DFT results

Crystal  Symmetry  Case  Method  Result  measured
monoclinic LiNb₃O₈  P2₁/c, No. 14  -  DFT-PBEsol  calculated smallest direct gap 3.214 eV  band gap = 3.89 eV (powder, optical absorption edge)
chalcopyrite CuAlS₂  I4̄2d, No. 122  -  DFT-PBEsol  calculated smallest direct gap 1.710 eV  band gap = 3.6 eV (chalcopyrite)
tetragonal BiOBr  P4/nmm, No. 129  -4.5% isotropic strain within the (001) plane  MN15  calculated smallest direct gap 5.613 eV; median energy of the optical transitions 8.531 eV  unstrained BiOBr (P4/nmm): smallest direct gap = 3.0 eV (293 K, optical absorption)
trigonal ordered Pb₂SnSe₂.₅Te₀.₅  P3m1, No. 156  -  HISS  calculated smallest direct gap 0.425 eV  -
monoclinic Zn₃AsCl₃  Pm, No. 6  -  DFT-HSE06  calculated smallest direct gap 2.043 eV; hole mass (harmonic mean over directions) 0.346 m_e  -
cubic SnO₂  Fd3̄m, No. 227  uniaxial strain ε = -2.4% along [110]  DFT-HSE06  calculated smallest direct gap 3.701 eV; energy relative to the unstrained cell 4.661 meV/atom; uniaxial stress, positive in tension -4.003 GPa  unstrained SnO2 (P42/mnm): band gap = 3.5 eV (approximate)
rhombohedral Ge₆SnSe₈  R3̄, No. 148  -  DFT-HSE06  calculated smallest direct gap 0.943 eV  -
Si6H22N2O6P2  P21/c  -  PBE0  calculated smallest direct gap 5.822 eV  -
ZrNBr  R-3m  -  HSE06+D3(BJ)  calculated smallest direct gap 3.083 eV  -
monoclinic C₆H₆S₄  P2₁, No. 4  -  RS-DDH  calculated smallest direct gap 3.226 eV  -
rhombohedral CaS₂C₂O₆F₆  R3̄, No. 148  -  rev-vdW-DF2  calculated smallest direct gap 6.669 eV  -
tetragonal Na₃AlF₆  I4/mmm, No. 139  -  AM05  calculated smallest direct gap 5.420 eV  -
orthorhombic OF₂  Pnma, No. 62  external pressure of 2 GPa  DFT-r2SCAN  calculated smallest direct gap 3.160 eV  -
triclinic C₇H₈O₂Te  P1̄, No. 2  external pressure of 1 GPa  HISS+SOC  calculated smallest direct gap 2.926 eV  -
triclinic C₃S₈  P1̄, No. 2  external pressure of 1.5 GPa  HISS  calculated smallest direct gap 2.894 eV  -
trigonal ordered Mg₀.₅Zn₀.₅Se₀.₇₅Te₀.₂₅  P3m1, No. 156  cell parameters taken from Cd₂Zn₂Se₃Te  BEEF-vdW  calculated smallest direct gap 0.580 eV  -